{"formula": "SmMgTl", "sg": "P-62m", "xc": "r²SCAN+rVV10", "remark": "4f moments left out", "magnetic moment [Bohr magnetons per atom]": 0.00}
{"formula": "rhombohedral YBO3 (yttrium borate)", "sg": "R-3c", "xc": "r2SCAN meta-GGA", "magnetic moment [Bohr magnetons per atom]": 0.00}
{"formula": "orthorhombic Sn5Ni3Sr2", "sg": "Ibam", "xc": "r2SCAN meta-GGA", "ρ [g/cm³]": 7.06, "energy above the lowest-energy combination of other phases [meV atom⁻¹]": 37, "energy of cohesion [eV per atom]": 3.81, "DOS(E_F) [per eV per atom]": 0.42}
{"formula": "tetragonal Co2Ac2O3Se2", "sg": "I4/mmm", "xc": "r2SCAN meta-GGA", "maximum local moment m_max [μ_B]": 2.40, "magnetisation μ_0M [T]": 0.00, "lowest energy among non-FM spin configurations, referenced to FM [meV per magnetic atom]": -102}
{"formula": "tetragonal Cs3SiF7", "sg": "P4/mbm", "experiment": "volume 19.35 Å³/atom (diffraction)", "xc": "r2SCAN meta-GGA", "cell volume per atom [Å^3/atom]": 19.1}
{"formula": "Co2TaGa", "sg": "Fm-3m", "case": "u: 7.3, j: 1.25, double counting: fixed, bands: r2scan, kelvin: 600", "xc": "r²SCAN+DMFT at 600 K with U = 7.3 eV, J = 1.25 eV and a fixed double counting, paramagnetic", "gap in the paramagnetic DMFT spectral function [eV]": 0.0, "largest long-lived local moment along one axis in paramagnetic DMFT [μ_B]": 0.59, "largest DMFT instantaneous on-site magnetic moment (z component) [μ_B]": 1.506}
{"formula": "mullite-type Ga4Bi2O9", "xc": "r²SCAN+rVV10", "ρ [g/cm³]": 7.24, "energy above the lowest-energy combination of other phases [meV atom⁻¹]": -17, "energy of cohesion [eV per atom]": 4.75}
{"formula": "tetragonal VNbBa2O6(001) surface", "sg": "I4/mmm", "xc": "r2SCAN meta-GGA", "γ_surf [J m-2]": 1.18}
{"formula": "double perovskite InNaRb2F6(110) surface", "xc": "r2SCAN meta-GGA", "γ_surf [J m-2]": 0.46}
{"formula": "MgZn2Se3", "sg": "Cc", "xc": "HSE06 hybrid DFT", "computed bandgap [eV]": 2.73}
{"formula": "monoclinic KSbO2", "sg": "C2/c", "xc": "HSE06 hybrid DFT", "computed bandgap [eV]": 2.93}
{"formula": "Hf2BeSi", "sg": "P21/m", "xc": "r2SCAN meta-GGA", "G [GPa]": 111.6, "Young's modulus of elasticity [GPa]": 267}
{"formula": "Cu2GeTe2Se", "sg": "Cc", "xc": "r2SCAN meta-GGA", "heat of formation [eV per atom]": -0.14}
{"formula": "C15 Zn2Zr", "experiment": "density 7.16 g/cm³ (cubic)", "xc": "r2SCAN meta-GGA", "ρ [g/cm³]": 7.42, "energy above the lowest-energy combination of other phases [meV atom⁻¹]": -52, "energy of cohesion [eV per atom]": 3.25, "DOS(E_F) [per eV per atom]": 0.44}
{"formula": "tetragonal ordered RhIn0.75Al0.25", "sg": "P4/mmm", "xc": "the RPA on the bulk modulus (on r²SCAN's orbitals)", "random phase approximation (RPA) bulk modulus B [GPa]": 176}
{"formula": "orthorhombic In9Rh4Y11", "sg": "Cmmm", "xc": "HSE06 hybrid DFT", "computed bandgap [eV]": 0.00}
{"formula": "tetragonal Al2La3O7", "sg": "I4/mmm", "xc": "r2SCAN meta-GGA", "magnetic moment [Bohr magnetons per atom]": 0.00}
{"formula": "cubic Al5Sc3O12", "sg": "Ia-3d", "xc": "HSE06 hybrid DFT", "computed bandgap [eV]": 5.84}
{"formula": "trigonal RuInBa2O6", "sg": "P-3m1", "xc": "r2SCAN meta-GGA", "ρ [g/cm³]": 6.76, "energy above the lowest-energy combination of other phases [meV atom⁻¹]": 29, "energy of cohesion [eV per atom]": 5.15}
{"formula": "Sr3AlO4F", "sg": "I4/mcm", "xc": "r2SCAN meta-GGA", "bulk modulus B_0 [GPa]": 100}
{"formula": "Cu6I5Br", "sg": "Cm", "xc": "r²SCAN+rVV10", "magnetic moment [Bohr magnetons per atom]": 0.00}
{"formula": "monoclinic CaRbPS4", "sg": "P21/m", "xc": "r2SCAN meta-GGA", "heat of formation [eV per atom]": -1.34}
{"formula": "cubic IrCaNaH6", "sg": "F-43m", "xc": "HSE06 hybrid DFT", "computed bandgap [eV]": 4.82}
{"formula": "tetragonal AlInLi2S4(100) surface", "sg": "I-4", "xc": "r2SCAN meta-GGA", "γ_surf [J m-2]": 0.80}
{"formula": "tetragonal Fe3B", "sg": "I-4", "xc": "PBEsol+DMFT at 600 K with a fixed double counting", "minimum of the magnetic-ion character at the VBM and at the CBM (DMFT, 0 if gapless or if the gap is set by a wide band) [%]": 0.00}
{"formula": "Ca4MnO5", "sg": "I4/m", "xc": "HSE06 hybrid DFT", "computed bandgap [eV]": 4.39}
{"formula": "KYC8O8", "sg": "P4/mcc", "xc": "r2SCAN meta-GGA", "bulk modulus B_0 [GPa]": 49}
{"formula": "rhombohedral RuMn2Ba3O9", "sg": "R3m", "xc": "r²SCAN+U", "heat of formation [eV per atom]": -2.39}
{"formula": "Fe3Co4Si", "sg": "I4/mmm", "xc": "PBEsol+DMFT at 600 K with a fixed double counting, paramagnetic", "gap in the paramagnetic DMFT spectral function [eV]": 0.0, "largest DMFT instantaneous on-site magnetic moment (z component) [μ_B]": 2.72, "largest long-lived local moment along one axis in paramagnetic DMFT [μ_B]": 2.50}
{"formula": "Nd5Co2O12", "sg": "C2/m", "xc": "HSE06 hybrid DFT", "remark": "4f moments left out", "maximum local moment m_max [μ_B]": 1.71, "magnetisation μ_0M [T]": 0.00, "lowest energy among non-FM spin configurations, referenced to FM [meV per magnetic atom]": -2}
{"formula": "trigonal MgCaSrP2", "sg": "P3m1", "xc": "r2SCAN meta-GGA", "cell volume per atom [Å^3/atom]": 26.0}
{"formula": "tetragonal MoWCd2O8", "sg": "I-4", "xc": "r2SCAN meta-GGA", "magnetic moment [Bohr magnetons per atom]": 0.00}